Calculated properties

Within r2SCAN+rVV10, Ir2Th in Fd-3m is found to have an average volume per atom of 18.6 Å^3/atom. When Ir2Th (Fd-3m) is measured, the volume is 18.60 Å³/atom (diffraction). CuCo7Nb4 in P2/m was studied in SevenNet-0 (machine-learned potential) (remark: without LO-TO splitting), where its top zone-centre optical mode equals 312 cm-1. W3NbS4Se4 in Pm (-0.75% uniaxial strain along [010]) was studied in GFN1-xTB (tight binding), where its density of states N(E) averaged over approximately EF ± 0.4 eV equals 0.311 states/eV per atom, its E_strained − E_unstrained equals 0.479 meV atom⁻¹ and its uniaxial stress (+ tensile, − compressive) equals -1.157 GPa. Within MACE-MPA-0+D3(BJ) (machine-learned potential), ScAlO3 in R32 (remark: without LO-TO splitting) is found to have a top zone-centre optical mode of 673 cm-1. ordered Mg0.25Zn0.75S0.5Se0.5 in P3m1 (+3% uniaxial strain along [1-100], other dimensions held) was studied in PBE0@PBE, where its calculated Eg equals 3.24 eV. Within GGA-PBEsol, ordered In0.5Ga0.25Al0.25As in Pmm2 (+1.2% shear strain between [100] and [001]) (remark: doubtful: the gap is so narrow that the bands may be crossed or inverted) is found to have a calculated Eg of 0.08 eV. Within GGA-PBEsol, WMo in Cmmm (+0.8% biaxial strain in the (100) plane) is found to have a density of states N(E) averaged over approximately EF ± 0.2 eV of 0.551 states/eV per atom, a mean Fermi velocity ⟨vF⟩ of 7.697 10⁵ m/s, an E_strained − E_unstrained of 3.361 meV atom⁻¹ and a mean in-plane stress σ∥ (positive = tensile) of 4.328 GPa. AlCu2Ag in P3m1 was studied in GGA-PBEsol, where its unit-cell edge length a equals 4.230 Å, its c-axis length equals 10.47 Å, its volumetric mass density equals 8.045 g/cm³, its average nearest-neighbor distance equals 2.520 Å, its smallest first-neighbour distance of silver equals 2.581 Å and its first-shell Ag bond distance (max.) equals 3.137 Å. ScB3N4 in Imm2 (on the lattice of AlB3N4) was studied in r2SCAN+rVV10, where its density of states N(E) averaged over approximately EF ± 0.2 eV equals 0.170 states/eV per atom. Within r2SCAN+rVV10, LiInO2 in I41/amd (+1.5% biaxial strain in the (001) plane) is found to have an E_strained − E_unstrained of 3.482 meV atom⁻¹ and a mean in-plane stress σ∥ (positive = tensile) of 3.604 GPa. Zr2NbO6 in I4/mmm was studied in SevenNet-l3i5 (machine-learned potential), where its average volume per atom equals 11.2 Å^3/atom. Within GGA-PBEsol, ordered Cd0.75Zn0.25S0.5Se0.5 in Cmm2 (remark: without LO-TO splitting) is found to have a top zone-centre optical mode of 279 cm-1. HgCd2S3 in Imm2 (-2.25% biaxial strain in the (001) plane) was studied in GGA-PBEsol (remark: without LO-TO splitting), where its top zone-centre optical mode equals 296 cm-1. SnZrPb2Se6 in Cm was studied in MACE-MPA-0 (machine-learned potential), where its lowest optical phonon frequency at Γ (imaginary shown as negative) equals 24.74 cm-1. cubic BAs was studied in GGA-PBE (remark: without LO-TO splitting), where its top zone-centre optical mode equals 680 cm-1. Experiment gives it a highest zone-centre phonon of 698 cm⁻¹ (zinc blende, single crystal, 294 K, Raman spectroscopy). ZnCdMgO3 in Imm2 (-1.5% uniaxial strain along [100]) was studied in GGA-PBE, where its lowest optical phonon frequency at Γ (imaginary shown as negative) equals 80.90 cm-1. AlGa2NAs2 in Imm2 was studied in BLYP+D3 (remark: doubtful: it includes the strain energy of another functional's geometry), where its heat of formation equals -0.50 eV atom⁻¹. Within WC, cubic ZrCaO3 is found to have a lowest optical phonon frequency at Γ (imaginary shown as negative) of -173.6 cm-1. SnSi3O8 in Immm was studied in DFT-LDA, where its harmonic mean of the directional hole effective masses equals 1.370 m0. V2WNbO8 in P2/m (+1% uniaxial strain along [100]) was studied in GGA-PBE, where its magnetic moment per atom equals 0.34 μB/atom. Within PW91, Sn2Ag3Ni3 in Pmm2 (remark: doubtful: it includes the strain energy of another functional's geometry) is found to have a heat of formation of 0.12 eV atom⁻¹. Within CHGNet 0.3.0 (machine-learned potential), CrMg2SO8 in Amm2 is found to have a lowest optical phonon frequency at Γ (imaginary shown as negative) of 110.0 cm-1. Within GGA-PBEsol, β-Si3N4 in P63/m (+1.5% uniaxial strain along [0001], other dimensions held) is found to have a CBM effective mass of 0.49 m0. Experimentally, Si3N4 (amorphous) has an electron mass of 0.5 m_e (film, approximate value). Sn2Au3Pd3 in R-3m was studied in GGA-PBEsol, where its heat of formation equals -0.28 eV atom⁻¹.